Computed values

formula, space group, functional, result, experiment
CaLaPt₂, Amm2, DFT (r2SCAN), EFG tensor eigenvalue V_zz for Ca -0.35 ×10²¹ V/m²; Ca quadrupolar asymmetry parameter η_Q 0.20; abs(C_Q) for Ca 0.345 MHz; highest nuclear quadrupole resonance frequency of calcium 0.074 MHz; EFG tensor eigenvalue V_zz for La 1.70 ×10²¹ V/m²; La quadrupolar asymmetry parameter η_Q 0.56, -
YRuB₄, Pbam, DFT (r2SCAN), interband ε_2 at 3 eV 14; interband ε_2 at 5 eV 10, -
Ca2NiCu, P21/m, DFT (r2SCAN), "abs. cross section per particle volume (small sphere in water, 400–700 nm) 23 μm²/μm³; abs. cross section per particle volume (small sphere in water, 700–1350 nm) 7.2 μm²/μm³", -
Ga2AtBr, C2/m, r2SCAN+rVV10, V/N 35.0 A^3/atom, -
Hf3Cu2Zn3, P-62m, DFT (r2SCAN), R(450 nm) 55 %; R(550 nm) 57 %; R(633 nm) 61 %; R(650 nm) 61 %, -
Ti4SiC2Sb, P-6m2, DFT (r2SCAN), R(450 nm) 41 %; R(550 nm) 50 %; R(633 nm) 49 %; R(650 nm) 49 %, -
Co₅Ir₃, C2/c, DFT (r2SCAN), bandgap calculated with spin–orbit coupling (SOC) 0.00 eV, -
RbNa2Si17, Fd-3m, DFT (r2SCAN), V/N 20.0 A^3/atom, volume 20.02 Å³/atom (diffraction)
ScMgPdAu, F4̄3m, DFT (r2SCAN), interband ε_2 at 3 eV 6.1; interband ε_2 at 5 eV 6.1, -
Bi₂ScAlO₆, P2₁/c, DFT (r2SCAN), Al–O nearest-neighbor distance 1.93 Å; Sc–O nearest-neighbor distance 2.10 Å; Bi–O nearest-neighbor distance 2.31 Å, -
CaAlIO₆, P3̄1c, DFT (r2SCAN), DOS effective mass m_d* of the conduction band 0.73 m₀; effective DOS N_c (T = 300 K) 1.6e+19 per cm³; E_CB2 − E_CB1 0.28 eV; hole effective mass m_h* 8.8 m₀; valence-band density-of-states effective mass 26 m₀; N_V (300 K) 3.3e+21 per cm³, -
ScIrSb, Pnma, DFT (r2SCAN), mean net atomic charge of Sc from Bader analysis 1.62 e; mean net atomic charge of Ir from Bader analysis -1.67 e; mean net atomic charge of Sb from Bader analysis 0.05 e, -
VIr₃, Pmmn, DFT (r2SCAN), plasma energy ħω_p 4.23 eV; RMS Fermi velocity 4.04 ×10⁵ m/s; interconnect figure of merit ρλ 12.0 ×10⁻¹⁶ Ω m²; minimum plasma energy ħω_p 3.78 eV; largest principal value of ω_p 4.89 eV; best-axis ρλ 8.92 ×10⁻¹⁶ Ω m², -
Mg₂Ga₆Sn, Imm2, DFT (r2SCAN), Fermi-level DOS projected onto Ga 4s orbitals (per eV per Ga atom) 0.062; Fermi-level DOS projected onto Ga 4p orbitals (per eV per Ga atom) 0.31; Fermi-level DOS projected onto Sn 5s orbitals (per eV per Sn atom) 0.11; Fermi-level DOS projected onto Sn 5p orbitals (per eV per Sn atom) 0.36, -
C₅H₄NI, Fdd2, r2SCAN+rVV10, DOS effective mass m_d* of the conduction band 6.5 m₀; effective DOS N_c (T = 300 K) 4.2e+20 per cm³; E_CB2 − E_CB1 0.20 eV; hole effective mass m_h* 1.6 m₀; valence-band density-of-states effective mass 5.9 m₀; N_V (300 K) 3.6e+20 per cm³, -
CaNi₂(AsO₄)₂, R3̄, r2SCAN+U, As–O nearest-neighbor distance 1.65 Å; Ni–O nearest-neighbor distance 2.05 Å; Ca–O nearest-neighbor distance 2.83 Å, -
ZrSnSe₂S₂, Pmn2₁, r2SCAN+rVV10, valence-band density-of-states effective mass 2.4 m₀; N_V (300 K) 9.1e+19 per cm³; energy separation between the two highest valence bands 0.00 eV, -
Sc₃MgPt₂, P4/mmm, DFT (r2SCAN), EFG tensor eigenvalue V_zz for Mg 1.19 ×10²¹ V/m²; Mg quadrupolar asymmetry parameter η_Q 0.00; abs(C_Q) for Mg 5.70 MHz; highest nuclear quadrupole resonance frequency of magnesium 1.71 MHz, -
TiNi₂Rh, P4/mmm, DFT (r2SCAN), abs(C_Q) for Ni 9.14 MHz; highest nuclear quadrupole resonance frequency of nickel 4.59 MHz; EFG tensor eigenvalue V_zz for Rh -8.04 ×10²¹ V/m²; Rh quadrupolar asymmetry parameter η_Q 0.00, -
Sr₆RhRu₂O₁₂, C2/m, DFT (r2SCAN), stiffness coefficient c11 238 GPa; stiffness coefficient c12 123 GPa; stiffness coefficient c13 71.7 GPa; stiffness coefficient c22 233 GPa; stiffness coefficient c23 74.6 GPa; stiffness coefficient c33 256 GPa, -
MgPt, P4/mmm, DFT (r2SCAN), Mg–Pt nearest-neighbor distance 2.72 Å, -
RaNbO₃, Pm3̄m, DFT (r2SCAN), "n(Nb 4d) per atom summed over filled states 2.9; niobium 4d band centre (filled states only, Fermi level at zero) -4.84 eV; n(O 2p) per atom summed over filled states 4.9; oxygen 2p band centre (filled states only, Fermi level at zero) -5.47 eV", -
TlCdBr₂Cl, P4/mmm, r2SCAN+rVV10 shifted to the HSE06 gap, ordinary index n_o at 589 nm (E ⊥ c) 2.12; refractive index along the c axis at 589 nm 2.10, -
Li₃Cr₃GeO₈, R3̄m, r2SCAN+U, n(O 2p) per atom summed over filled states 5.1; centroid of the occupied O 2p PDOS (E_VBM = 0) -3.40 eV, -
Ba2MnUO6, Fm-3m, r2SCAN+U, stiffness coefficient c11 182 GPa; stiffness coefficient c12 82.0 GPa; stiffness coefficient c44 59.2 GPa, -
Ba3CuTa2O9, C2/m, r2SCAN shifted to the HSE06 gap, "E_onset (direct absorption, α = 1/μm) 3.73 eV; theoretical absorption onset energy minus bandgap 0.10 eV; E_onset (direct absorption, α = 10/μm) 4.64 eV; direct contribution to the absorption coefficient at 589 nm 0.00 per μm; ideal PCE at 0.5 μm absorber thickness (direct transitions only) 0.4 %", -
CaMgMnF₆, P3̄1c, r2SCAN+U, EFG tensor eigenvalue V_zz for F 5.18 ×10²¹ V/m²; F quadrupolar asymmetry parameter η_Q 0.75, -
TlHgAlCl₄, C2/m, r2SCAN+rVV10, n(Tl 6s) per atom summed over filled states 2.0; centroid of the occupied Tl 6s PDOS (E_VBM = 0) -3.72 eV; n(Tl 6p) per atom summed over filled states 0.7; n(Hg 5d) per atom summed over filled states 10; centroid of the occupied Hg 5d PDOS (E_VBM = 0) -4.40 eV; n(Al 3p) per atom summed over filled states 1.5, -
LaAgSi2, P21/m, DFT (r2SCAN), interband ε_2 at 3 eV 15; interband ε_2 at 5 eV 7.7, -
BiInSe₂, R3m, r2SCAN+rVV10, Pugh's ratio B/G 2.13; P-wave velocity V_P 2.65 km/s; transverse wave speed c_T 1.42 km/s; average sound speed v_avg 1.59 km/s; θ_Debye 154 K; κ_min 0.32 W m⁻¹ K⁻¹, -
Rb₂SrSnO₄, I4̄, DFT (r2SCAN), V/N 21.6 A^3/atom, -
MgAu₅Ge, P4/mmm, DFT (r2SCAN), interband ε_2 at 0.5 eV 55; interband ε_2 at 0.75 eV 33; interband ε_2 at 1 eV 28; interband ε_2 at 1.25 eV 29; interband ε_2 at 1.5 eV 23; interband ε_2 at 2 eV 11, -